With PBEsol+D3, we obtain for parascandolaite (F3KMg) a formation enthalpy of -3.62 eV per atom.
Calculations on Au3NbSe3Te [R3m, No. 160] with HSE06 yield an atomic volume of 28.9 Å^3/atom.
With HSE06, we obtain for BaGd2Se3 (barium gadolinium selenide) [C2/m, No. 12] an atomic volume of 27.7 Å^3/atom.
With MACE-MPA-0 (machine-learned potential), we obtain for GeLi10P2S12 [P42mc, No. 105] an atomic volume of 19.8 Å^3/atom.
With PBEsol, we obtain for the Ni-Cu-Al compound Ni2Cu2Al3 [I4mm, No. 107] (ε_biax = +2.4% in the (001) plane, all other strains zero) a near-Fermi-level density of states (DOS, window half-width ≈ 0.2 eV) of 0.351 states/eV per atom, an energy relative to the unstrained structure of 13.15 meV/atom and a mean in-plane stress σ∥ (positive = tensile) of 6.999 GPa.
Calculations on Al3AsInSb3 [P3m1, No. 156] (-1% equibiaxial strain in (11-20)) with MS-B86bl (remark: doubtful: the gap is so narrow that the bands may be crossed or inverted) yield a calculated smallest valence-to-conduction band gap at the same k-point of 0.045 eV.
Calculations on TeSe3O [P1] (+4.5% uniaxial strain along [010], other dimensions held) with HSE06 yield a calculated E_gap of 1.82 eV.
Calculations on CsLiNaNiO2 [I-4m2, No. 119] with r²SCAN yield a minimum optical phonon frequency ω_min at the Γ point (imaginary modes negative) of -534.8 cm-1.
Calculations on WCl6 (tungsten chloride) [R-3, No. 148] with vdW-DF-C09 yield a directionally averaged hole effective mass (harmonic mean) of 0.993 m₀.
Calculations on Ca2CdO3 (calcium cadmium oxide) [C2/c, No. 15] with SevenNet-l3i5 (machine-learned potential) yield an atomic volume of 14.0 Å^3/atom.
With LDA (VWN), we obtain for Nb3B4 (niobium boride) [Immm, No. 71] (+2.4% equibiaxial strain in (010)) a near-Fermi-level density of states (DOS, window half-width ≈ 0.2 eV) of 0.302 states/eV per atom.
Calculations on C4H8Cl2N8Zn [P21/c, No. 14] (pressure: 6 GPa) with HSE06+D3(BJ) yield a calculated E_gap of 5.68 eV.
Calculations on C10H10Cl4N2Pt [C2/m, No. 12] (pressure: 3 GPa) with HSE06+D3(BJ) yield an atomic volume of 10.2 Å^3/atom. When C10H10Cl4N2Pt (C2/m) at ambient pressure is measured, the volume is 11.74 Å³/atom (173 K, diffraction).
With r²SCAN, we obtain for C2S5SeTl4 [C2, No. 5] a formation enthalpy of -0.15 eV per atom.
Calculations on CTe2 [P42/mnm, No. 136] with TASK (remark: doubtful) yield an average electron effective mass of 1.06 m₀.
With r²SCAN, we obtain for Zr5Sb [Cmmm] an atomic volume of 22.7 Å^3/atom.